| Compound | Space group | System | experiment | Functional | Remark | Ionization potential [eV] |
|---|---|---|---|---|---|---|
| 2H-WSSe | - | ultrathin sheet, 2 layers | - | vdW-DF-cx | doubtful | 4.63 |
| hexagonal diamond Sn(10-10) surface | - | 12.0 Å film, hydrogen-capped | - | DFT-PBEsol | - | 4.42 |
| LaYO$_3$(11-20) surface | #156 | 5.7 Å film | - | HSE06@PBE | - | 5.02 |
| Li$_2$MgPb(0001) surface | #194 | 4.3 Å film | - | DFT-PBEsol | - | 2.82 |
| SbGaSe$_2$Te | #12 | ultrathin sheet, 2 layers | - | r2SCAN+rVV10 | - | 5.21 |
| MgZn$_3$O$_4$(010) surface | #8 | 8.1 Å film | - | DFT (LDA) | - | 6.20 |
| alpha-SnO | #129 | ultrathin sheet, 2 layers | SnO (P4/nmm): ionisation energy 4.65 eV (film, p-type, measured in air, photoelectron spectroscopy in air) | PBE+D3(BJ) | - | 4.52 |
| BiSbTe3 | C2/m | sheet, 1 layer | - | r2SCAN+D3(BJ) | - | 5.30 |
| GeSiO$_4$(110) surface | #20 | 10.0 Å film | - | DFT-PBEsol | - | 8.08 |
| InAl$_2$P$_3$(010) surface | #44 | 11.9 Å film | - | DFT-PBE | - | 5.53 |
| alpha-GeSe | #62 | ultrathin sheet, 4 layers | GeSe (orthorhombic (GeS-type, Pnma)): ionisation energy 5.47 eV (photoemission) | DFT-PBEsol | - | 4.57 |
| KO$_3$Br | - | (11-20)-oriented slab, about 12 Å thick, with S for the outermost O | - | DFT-PBEsol | - | 6.43 |
| BiSb$_3$S$_2$Te$_4$(010) surface | #8 | 6.3 Å film | - | HSE03 | doubtful: the cells may differ in a second way, such as a distortion that only some of them made, so their differences needn't come from the stated change | 4.62 |
| vacancy-ordered double perovskite Rb$_2$SnCl$_6$(111) surface | - | 11.7 Å film | - | PBE0@PBE | - | 8.29 |
| CdCl2-type CoCl$_2$ | - | ultrathin sheet, 2 layers | - | rev-vdW-DF2 | - | 6.39 |
| GeSb$_2$Se$_4$ | - | ultrathin sheet | - | rev-vdW-DF2 | doubtful | 5.81 |
| ScH$_2$Cl(11-20) surface | #191 | 3.6 Å film | - | DFT (LDA) | - | 6.47 |
| chalcopyrite AgGaSe2 | I-42d | (110) surface, 8.4 Å film | - | PBEsol+D3 | - | 5.71 |
| rhombohedral Al$_4$C$_3$(11-20) surface | - | 6.7 Å film | - | DFT-PBEsol | - | 4.79 |
| Cd$_3$HgS$_2$Se$_2$(010) surface | #8 | 10.8 Å film | - | PBE+D3 | - | 5.71 |
| WMoTe2Se2 | - | sheet | - | LAK | - | 4.91 |
| (10-10) RbFeCl3 surface | P6_3/mmc, hexagonal | 12.2-Å-thick slab | - | r2SCAN+rVV10 | - | 3.78 |
| CuPt-ordered InGaAs2 | R3m | (11-20) surface, 4.2 Å film | - | MS2 | - | 5.35 |
| In$_3$GaTe$_2$Se$_2$ | #8 | ultrathin sheet, 1 layer | - | r2SCAN+D4 | doubtful | 5.80 |